compound & space group & case & method & remark & result & observed \\
\hline
diboron trioxide-II & - & - & DFT (r2SCAN) & - & average volume per atom 7 Å^3/atom & B2O3 (P3121): volume 9.05 Å³/atom (diffraction) \\
TaZr5 & P-62m, hexagonal & - & EAM (force field) & - & G_H 30.34 GPa; VRH Young's modulus 82.90 GPa; elastic stiffness constant C11 139.7 GPa; elastic stiffness constant C12 91.93 GPa; elastic stiffness constant C13 71.15 GPa; elastic stiffness constant C33 184.2 GPa & - \\
Al2CuAgHg4 & R-3m, rhombohedral & - & DFT-PBEsol & - & average volume per atom 19 Å^3/atom & - \\
TaZrSTe3 & P3m1, trigonal & +3% equibiaxial strain in (0001), other strain components zero & HSE06+D3(BJ) & - & D(E) averaged from about 0.2 eV below to about 0.2 eV above E_F 0.503 states/eV per atom; total energy per atom referenced to zero strain 19.52 meV/atom; mean in-plane stress (negative in compression) 3.968 GPa & - \\
CrNb6 & C2/m, monoclinic & +1% (010) biaxial strain & DFT (r2SCAN) & - & longest center-to-vertex distance in the Nb coordination polyhedron 3.425 angstrom; lattice strain Δd/d_0 of the (010) planes -1.157 % & - \\
Al3GaAs2P2 & Pm, monoclinic & - & DFT (r2SCAN) & - & a 5.561 angstrom; length of lattice vector b 3.940 angstrom; lattice constant c 7.883 angstrom; mass density 3.486 g/cc; nearest-neighbor distance averaged over all atoms 2.387 angstrom; lattice angle β of the conventional cell 90.02 ° & - \\
TaKN2 & Fd-3m, cubic & - & DFT-PBEsol & without LO-TO splitting & top zone-centre optical mode 1132 1/cm & - \\
PdPt2CoSi4 & Pm, monoclinic & - & SevenNet-l3i5 (machine-learned potential) & - & frequency of the lowest Γ-point optical mode (negative values denote imaginary frequencies) 32.02 1/cm & - \\
Cu3NS4 & I-42m & - & BEEF-vdW & - & heat of formation 0.2 eV atom⁻¹ & - \\
ordered Hf0.75Ti0.25O2 & R-3m, rhombohedral & - & hybrid DFT (HSE06) & - & calculated band gap E_g 3.5 eV & - \\
InSr & R-3m, rhombohedral & CuPt-type starting geometry & MS1 & - & heat of formation -0.2 eV atom⁻¹ & - \\
SnPd2SrP & I4mm, tetragonal & +2.4% equibiaxial strain in (001), other strain components zero & DFT (r2SCAN) & - & nearest-neighbor distance averaged over all atoms 2.707 angstrom; minimum distance from Sn to its nearest neighbors 2.708 angstrom; longest center-to-vertex distance in the Sn coordination polyhedron 2.721 angstrom & - \\